{"compound": "Na3Cl2I", "space_group": "P-6m2", "method": "DFT (LDA)", "B_0 [GPa]": 27}
{"compound": "pyrochlore cadmium pyrotantalate", "system": "[001]–[110] shear strain: +4.5%", "experiment": "unstrained Cd2Ta2O7 (Fd-3m): band gap 3.35 eV", "method": "HSE06@PBE", "calculated energy gap [eV]": 3.58}
{"compound": "TiSiC2", "space_group": "R3m", "system": "-0.8% strain applied along the [0001] axis", "method": "DFT (PBEsol)", "remark": "without LO-TO splitting", "highest optical phonon frequency at Γ [1/cm]": 761}
{"compound": "SrHfRu4Si4", "space_group": "C2/m", "system": "biaxially strained by +0.8% in the (010) plane", "method": "DFT (r2SCAN)", "density of states within about 0.2 eV of the Fermi energy [states/eV per atom]": 0.449}
{"compound": "chalcopyrite magnesium silicon phosphide", "space_group": "I-42d", "method": "DFT (PBEsol)", "C13 [GPa]": 65.12, "C33 [GPa]": 78.14, "C44 [GPa]": 49.62, "Poisson's ratio from the Hill-averaged bulk and shear moduli": 0.315, "longitudinal wave speed c_L in a polycrystal [km s⁻¹]": 7.164, "speed of sound (shear waves, polycrystal) [km s⁻¹]": 3.723}
{"compound": "La2FeTiO6", "space_group": "P4/mmm", "system": "on the lattice of La2FeAlO6", "method": "DFT (PBE)", "mean nearest-neighbour distance [angstrom]": 2.073, "mean Ti-site bond distance (CN = 6) [angstrom]": 1.916}
{"compound": "HfSSe", "system": "sheet", "method": "DFT (PBE)", "remark": "without LO-TO splitting", "highest optical phonon frequency at Γ [1/cm]": 302}
{"compound": "Zr4C3N", "space_group": "R-3m", "system": "biaxially strained by -0.75% in the (0001) plane", "method": "DFT (PBEsol)", "lattice constant a [angstrom]": 3.261, "length of lattice vector c [angstrom]": 32.26, "crystallographic density D_x [g/cm³]": 6.958, "mean nearest-neighbour distance [angstrom]": 2.292, "d_min(C–first shell) [angstrom]": 2.271, "longest center-to-vertex distance in the C coordination polyhedron [angstrom]": 2.350}
{"compound": "RuNiSi4", "space_group": "R-3m", "system": "under 2.5 GPa", "method": "PW91", "density of states within about 0.2 eV of the Fermi energy [states/eV per atom]": 0.345}
{"compound": "ordered NaMnAs0.5Sb0.5", "space_group": "P4mm", "method": "DFT (LDA)", "remark": "doubtful: the gap is so narrow that the bands may be inverted", "average electron effective mass [m_0]": 1.95}
{"compound": "AgLiTa2S6", "space_group": "Cmmm", "method": "MACE-MPA-0 (machine-learned potential)", "volume [A^3/atom]": 20.7}
{"compound": "SrHgPI", "space_group": "Pmm2", "method": "DFT (PBE)", "enthalpy of formation [eV/atom]": -0.76}
{"compound": "Co2HfPt2", "space_group": "I4/mmm", "method": "DFT (PBEsol)", "magnetic moment per atom [μ_B/atom]": 0.64}
{"compound": "NaAg4Br5", "space_group": "C2/m", "system": "(001)-plane biaxial strain: +2.4%, cell clamped out of plane", "method": "WC", "strain energy [meV atom⁻¹]": 8.512, "mean in-plane stress (negative in compression) [GPa]": 2.288}
{"compound": "RhCo", "space_group": "P-6m2", "system": "biaxially strained by +1.5% in the (11-20) plane", "method": "DFT (PBEsol)", "volume [A^3/atom]": 12.6}
{"compound": "ordered Zr0.25Ti0.75Si2", "space_group": "Pmm2", "method": "SCAN", "density of states within about 0.4 eV of the Fermi energy [states/eV per atom]": 0.247}
{"compound": "LiCr2InF8", "space_group": "I422", "system": "biaxially strained by +1.2% in the (001) plane", "method": "DFT (PBE)", "remark": "doubtful", "m_h* (harmonic average over directions) [m_0]": 4.956}
{"compound": "AlB3N3P", "space_group": "Pmm2", "system": "under 3 GPa", "method": "PBEsol+D3", "average electron effective mass [m_0]": 0.36}
{"compound": "SrMgTe2", "space_group": "P4/mmm", "method": "r2SCAN+rVV10", "average electron effective mass [m_0]": 0.22}
{"compound": "C14 MgZn2", "experiment": "formation enthalpy -32.7 kJ/mol, or -0.113 eV/atom (MgZn2 type (C14), 298 K)", "method": "revTPSS", "remark": "doubtful: it includes the strain energy of another functional's geometry", "enthalpy of formation [eV/atom]": -0.13}
{"compound": "GST", "space_group": "Cm", "system": "(001)-plane biaxial strain: +3%, cell clamped out of plane", "method": "rev-vdW-DF2", "mean in-plane stress (negative in compression) [GPa]": 2.313}
{"compound": "manganese disulfide", "space_group": "Fd-3m", "system": "-0.75% strain applied along the [111] axis", "experiment": "unstrained MnS2 (Pa-3): volume 18.76 Å³/atom (diffraction)", "method": "DFT (PBEsol)", "volume [A^3/atom]": 17.0}
{"compound": "nickeline (NiAs)", "space_group": "P63/mmc", "method": "vdW-DF2", "density of states within about 0.2 eV of the Fermi energy [states/eV per atom]": 0.670, "avg. Fermi velocity v_F [10⁵ m/s]": 5.022}
{"compound": "PdNiGeSi", "space_group": "Pm", "system": "biaxially strained by +4.5% in the (001) plane", "method": "DFT (PBEsol)", "volume [A^3/atom]": 14.4}